* BaMg4GeSi2 [P4/mmm]: PET-OMat-S (machine-learned potential) (remark: without LO-TO splitting) maximum zone-center phonon frequency (no LO-TO splitting) 354 1/cm
* ZnSnS₂ [C2/m, #12]: DFT (PBEsol) (remark: without LO-TO splitting) maximum zone-center phonon frequency (no LO-TO splitting) 261 1/cm
* hexagonal diamond Si [P63/mmc], +0.5% uniaxial strain along [0001]: modified Tersoff (force field) (remark: without LO-TO splitting) maximum zone-center phonon frequency (no LO-TO splitting) 612 1/cm [measured: unstrained Si (4-layer polytype, P63/mmc): highest zone-centre phonon 516 cm⁻¹ (powder, Raman at room temperature)]
* ordered CdS₀.₂Se₀.₂Te₀.₆ [R3m, #160]: PET-MAD-S 1.6 (machine-learned potential) (remark: without LO-TO splitting) maximum zone-center phonon frequency (no LO-TO splitting) 264 1/cm
* NaNiO2 [P21/c], +1.5% shear strain between [100] and [010]: DFT (PBEsol) (remark: without LO-TO splitting) maximum zone-center phonon frequency (no LO-TO splitting) 554 1/cm
* NiTi [P2₁/m, #11], uniaxially strained by -2% along [100]: hybrid DFT (HSE06) (remark: without LO-TO splitting) maximum zone-center phonon frequency (no LO-TO splitting) 262 1/cm
* ordered In₀.₂₅Al₀.₇₅P₀.₅Sb₀.₅ [Cm, #8], [010]–[001] shear strain: +1.5%: DFT (PBEsol) (remark: without LO-TO splitting) maximum zone-center phonon frequency (no LO-TO splitting) 388 1/cm
* ordered RuGe₀.₅Si₀.₅ [Fm-3m, #225]: DFT (PBEsol) (remark: without LO-TO splitting) maximum zone-center phonon frequency (no LO-TO splitting) 276 1/cm
* MgPb3Sn2Te6 [C2/m]: PET-OMAD-S (machine-learned potential) (remark: without LO-TO splitting) maximum zone-center phonon frequency (no LO-TO splitting) 170 1/cm
* SnS₂ [R-3m, #166], +0.8% isotropic strain within the (0001) plane: PET-MAD-S 1.6+D3(BJ) (machine-learned potential) (remark: without LO-TO splitting) maximum zone-center phonon frequency (no LO-TO splitting) 365 1/cm [measured: unstrained SnS2 (P-3m1): highest zone-centre phonon 339 cm⁻¹ (single crystal, room-temperature far-infrared reflectivity)]
* HfTiAsP [P63mc]: DFT (PBEsol) (remark: without LO-TO splitting) maximum zone-center phonon frequency (no LO-TO splitting) 404 1/cm
* NaScSSe [P3m1, #156]: PET-OMat-S (machine-learned potential) (remark: without LO-TO splitting) maximum zone-center phonon frequency (no LO-TO splitting) 314 1/cm
* scheelite-type BaMoO4 [I41/a], -1.5% biaxial strain in the (001) plane: DFT (PBEsol) (remark: without LO-TO splitting) maximum zone-center phonon frequency (no LO-TO splitting) 898 1/cm [measured: unstrained BaMoO4 (I41/a): highest zone-centre phonon 892 cm⁻¹ (spontaneous Raman)]
* ordered Ga₀.₂₅Sc₀.₂₅In₀.₅N [I4/mmm, #139], pressurized to 8 GPa: DFT (r2SCAN) (remark: without LO-TO splitting) maximum zone-center phonon frequency (no LO-TO splitting) 628 1/cm
* tetragonal ZrO₂: DFT (PBEsol) (remark: without LO-TO splitting) maximum zone-center phonon frequency (no LO-TO splitting) 642 1/cm [measured: highest zone-centre phonon 648 cm⁻¹ (tetragonal, powder, Raman spectroscopy)]
* CoIrGe₂ [Pmn2₁, #31]: PET-MAD-S 1.6 (machine-learned potential) (remark: without LO-TO splitting) maximum zone-center phonon frequency (no LO-TO splitting) 289 1/cm
* K₂PtS₂ [Cmc2₁, #36]: PET-OMat-S (machine-learned potential) (remark: without LO-TO splitting) maximum zone-center phonon frequency (no LO-TO splitting) 340 1/cm
* WSe3 [Pm-3m]: DFT (PBEsol) (remark: without LO-TO splitting) maximum zone-center phonon frequency (no LO-TO splitting) 243 1/cm
* La₆BiPSe₄ [C2/m, #12]: DFT (PBEsol) (remark: without LO-TO splitting) maximum zone-center phonon frequency (no LO-TO splitting) 239 1/cm
* Sn₂Zn₃SeTe₄ [R-3m, #166]: rVV10 (remark: without LO-TO splitting) maximum zone-center phonon frequency (no LO-TO splitting) 140 1/cm
* Ni3Au2Bi [P-6m2]: hybrid DFT (HSE06) (remark: without LO-TO splitting) maximum zone-center phonon frequency (no LO-TO splitting) 238 1/cm
* SrCdBiF [P4/nmm, #129], ε = +2% along [110], all other strain components zero: PET-OMat-S (machine-learned potential) (remark: without LO-TO splitting) maximum zone-center phonon frequency (no LO-TO splitting) 208 1/cm
* Sr₂AgAl [Fm-3m, #225]: MACE-MPA-0 (machine-learned potential) (remark: without LO-TO splitting) maximum zone-center phonon frequency (no LO-TO splitting) 148 1/cm
* Ge₃TeSe₈ [R-3m, #166], constrained to the Sn₃TeSe₈ lattice: rVV10 (remark: without LO-TO splitting) maximum zone-center phonon frequency (no LO-TO splitting) 223 1/cm